According to DFT (r2SCAN), a two-dimensional structure of In<sub>2</sub>AlSe<sub>2</sub>S has an average nearest-neighbor distance ⟨d<sub>NN</sub>⟩ of 2.473 Å, a thickness between the outermost atoms of 5.239 Å, a cell length a of 3.878 Å, a unit cell dimension b of 20.20 Å, an average bond length from In to its 4 closest atoms of 2.644 Å and an average bond length from Al to its 4 closest atoms of 2.478 Å.
At the HSE03 level, a trigonal ordered ZnS<sub>0.5</sub>Te<sub>0.5</sub>(11-20) slab (P3m1) (thickness t = 6.1 Å) shows an ionisation energy of 6.04 eV.
According to DFT-PBE, tetragonal LiH (I4/mmm) (biaxially strained by -1% in the (001) plane) has a calculated largest E<sub>g</sub> near the Fermi energy of 2.867 eV and a calculated E<sub>LUMO</sub> − E<sub>HOMO</sub> of 2.867 eV.
At the optB88-vdW level, a sheet of Cu2WS2Se2 (Cmm2) (2 layers) (remark: doubtful) shows a CBM depth below vacuum of 4.44 eV.
At the AM05 level, an orthorhombic PdHfSi(010) slab (Pnma) (thickness t = 5.8 Å) shows a workfunction of 4.06 eV.
According to rev-vdW-DF2, the (11-20) surface of TaSiC2 (R3m) (6.4 Å film) (remark: doubtful: it includes the strain energy of another functional's geometry) has a surface energy of 2.10 J m⁻².
At the MACE-MPA-0 (machine-learned potential) level, the (010) surface of ZnCl2 (Pna21) (7.8 Å film) shows a surface energy of 0.18 J m⁻².
According to PET-OMat-S (machine-learned potential), rubidium incorporated on the barium sublattice in tetragonal Cu<sub>3</sub>LaBa<sub>2</sub>O<sub>6</sub> (P4/mmm) (sublattice concentration 1/4) has a substitutional energy of 3.32 eV.
According to DFT-PBE, orthorhombic Ag<sub>2</sub>GeS<sub>3</sub> (Cmc2<sub>1</sub>) has a cell length a of 11.97 Å, a unit cell dimension b of 7.047 Å, a c of 6.543 Å, a density of 4.628 g/cm³, an average nearest-neighbor distance ⟨d<sub>NN</sub>⟩ of 2.341 Å and a minimum atomic pair distance r<sub>min</sub> of 2.214 Å. When it is measured, a = 11.788, b = 7.075, c = 6.343 Å (300 K, synchrotron powder XRD, on the paper's own axes) and the density is 4.82 g/cm³ (orthorhombic, experimental).
At the PET-MAD-S 1.6 (machine-learned potential) level, PbSb2O6-type CaSb2O6 (P-31m) shows a mean atomic volume of 13.4 Å^3/atom. Experimentally, it has a volume of 13.27 Å³/atom (294 K, diffraction).
According to DFT-PBE, triclinic Al<sub>12</sub>Mo<sub>2</sub>WTi (P-1) has an average bond length from W to its 12 closest atoms of 2.803 Å.
According to DFT-PBE, bcc In has a near-Fermi-level density of states (DOS, window half-width ≈ 0.2 eV) of 0.470 states/eV per atom and a ⟨v<sub>F</sub>⟩ of 14.53 10⁵ m/s.